First-principles data

Calculations on NiZrSi [#189] (lattice parameters set to ZrRuSi values) with PBEsol yield a N(E) within ~0.2 eV of E_F of 0.495 states/eV per atom. Calculations on Bi2Zn2Ba [#139] (+1.5% strain applied along the [110] axis) with MACE-MPA-0 (machine-learned potential) yield a strain energy per atom of 0.371 meV per atom and a uniaxial tensile stress (negative in compression) of 0.268 GPa. Calculations on Zn3MgSeTe3 [#156] (lattice parameters set to MgCd3SeTe3 values) with PET-MAD-S 1.6 (machine-learned potential) yield a bulk modulus K of 22 GPa. With EAM (force field), we obtain for AlMo4Ti [#12] (remark: without LO-TO splitting) a top zone-centre optical mode of 302 cm⁻¹. Calculations on NiScGe [#62] with PBE yield a unit cell dimension a of 6.478 Å, a length of lattice vector b of 4.098 Å and a lattice constant c of 7.082 Å. Experimentally, it has a = 6.454, b = 4.071, c = 7.068 Å (powder X-ray diffraction, on the paper's own axes). With r2SCAN, we obtain for VAlNa2O4 [#10] (remark: not the ground state) a mean distance between the vanadium site and the 6 closest atoms of 2.029 Å. With TASK, we obtain for HfY2N2S2 [#139] a calculated electronic band gap of 1.48 eV. Calculations on BaGeBr6 [#225] with PET-MAD-S 1.6 (machine-learned potential) yield an E_f of -1.21 eV per atom. With rev-vdW-DF2, we obtain for TaMoS2Se2 [#187] (biaxially strained by +1.6% in the (0001) plane) a mean atomic volume of 20.4 Å³ per atom. Calculations on C6H12N2S4 [P-1] with r²SCAN+rVV10 (remark: doubtful: it includes the strain energy of another functional's geometry) yield an E_f of -0.12 eV per atom. Calculations on PtSnVSe6 [#8] ((010)-layered antiferromagnetic order) with rVV10 yield a magnetization M of 0.00 μB per atom. With PBEsol, we obtain for Ir4CoY [#65] a N(E) within ~0.2 eV of E_F of 1.328 states/eV per atom.